Task: estimate the DFT (PBEsol) result for O6Pb2SnTi [P4/mmm, tetragonal] (67% unlike-species pairs, P4/mmm ordering).
Answer: volume per atom 12.8 Å^3/atom

Q: What does DFT (PBE) give for Bi4Sn [I4/mmm, tetragonal]?
A: The volume per atom is 31.3 Å^3/atom.

Task: estimate the MACE-MPA-0 (machine-learned potential) result for NbO6Sr2Zr [P4/mmm, tetragonal].
Answer: volume per atom 14.2 Å^3/atom

Q: What does MACE-MPA-0+D3(BJ) (machine-learned potential) give for AlCu2InO4 [P-3m1, trigonal] (under uniaxial strain of +3.6% in the [1-100] direction)?
A: The volume per atom is 12.2 Å^3/atom.

Q: What does DFT (PBE) give for STe2Zn3 [P3m1, trigonal]?
A: The volume per atom is 26.6 Å^3/atom.

Task: estimate the DFT (LDA) result for TlSe-type GaInSe2 (+1.5% biaxial strain parallel to (110)).
Answer: volume per atom 24.3 Å^3/atom

Q: What does LAK give for CHfSiTa [R3m, rhombohedral]?
A: The volume per atom is 15.0 Å^3/atom.

Task: estimate the DFT (PBE) result for N2TiW [P-6m2, hexagonal].
Answer: volume per atom 9.9 Å^3/atom

Q: What does DFT (PBE) give for IrNi7Ge2Si6 [Pm] (+1% biaxial strain in the (001) plane)?
A: The volume per atom is 13.0 Å^3/atom.

Task: estimate the PET-OMat-S (machine-learned potential) result for hafnium(IV) oxide [Pca21, orthorhombic] (under uniaxial strain of +0.8% in the [100] direction).
Answer: volume per atom 11.3 Å^3/atom
In the lab, unstrained HfO2 (P21/c) shows a volume of 11.53 Å³/atom (diffraction).

Task: estimate the DFT (PBE) result for ScZr3 [Pm-3m, cubic].
Answer: volume per atom 23.3 Å^3/atom

Q: What does PET-OMAD-S (machine-learned potential) give for GaSi [I-4m2, tetragonal]?
A: The volume per atom is 16.6 Å^3/atom.

Task: estimate the PET-MAD-S 1.6 (machine-learned potential) result for Ba2BiNbO6 [P4/mmm, tetragonal].
Answer: volume per atom 15.7 Å^3/atom

Q: What does DFT (PBEsol) give for IrCS4 [P21/c] (-1.5% uniaxial strain along [100])?
A: The volume per atom is 17.3 Å^3/atom.

Task: estimate the PET-OMat-S (machine-learned potential) result for Cd7S8Zn [P3m1, trigonal].
Answer: volume per atom 25.4 Å^3/atom

Task: estimate the DFT (LDA) result for C4HfMoTi2 [C2/m, monoclinic] (under uniaxial strain of -2.4% in the [010] direction).
Answer: volume per atom 10.2 Å^3/atom

Task: estimate the DFT (r2SCAN) result for BaCO3 [R3m].
Answer: volume per atom 15.2 Å^3/atom
In experiments on BaCO3 (Pnma), the volume is 15.23 Å³/atom (diffraction).

Q: What does CHGNet 0.3.0 (machine-learned potential) give for HfNbO8Ti2 [Cmmm, orthorhombic]?
A: The volume per atom is 11.6 Å^3/atom.

Task: estimate the DFT (PBE) result for Ti3Co2NiSi3 [Amm2] (+0.75% biaxial strain in the (001) plane).
Answer: volume per atom 13.2 Å^3/atom

Task: estimate the GFN1-xTB (tight binding) result for Ga8PAs6Sb [Pmm2] (+2% biaxial strain in the (001) plane).
Answer: volume per atom 24.9 Å^3/atom

Q: What does BLYP give for BiCuS3Sr [Cmcm, orthorhombic]?
A: The volume per atom is 25.0 Å^3/atom.

Q: What does PET-OMat-S (machine-learned potential) give for Ge3Pb2Si [P3m1, trigonal]?
A: The volume per atom is 29.4 Å^3/atom.

Q: What does DFT (PBEsol) give for Sn3C2Ge [P3m1] (at 8 GPa)?
A: The volume per atom is 17.8 Å^3/atom.

Task: estimate the DFT (PBE) result for LiInSeTe [I212121].
Answer: volume per atom 30.3 Å^3/atom